Computed values

r²SCAN+U+rVV10 run on potassium monoferrite (P2₁2₁2₁) finished: enthalpy of formation = -1.8 eV/atom; vs experiment: KFeO2 (Pbca): formation enthalpy = -691 kJ/mol (298 K, thermochemical tables)
r²SCAN+rVV10 run on H₂O₄Pu (Pc) finished: enthalpy of formation = -2.0 eV/atom
DFT-HSE06 run on β-dicopper selenide finished: enthalpy of formation = -0.2 eV/atom; vs experiment: formation enthalpy = -55 kJ/mol (α cubic)
r²SCANh run on chalcopyrite-type CuN₂P finished: enthalpy of formation = -0.3 eV/atom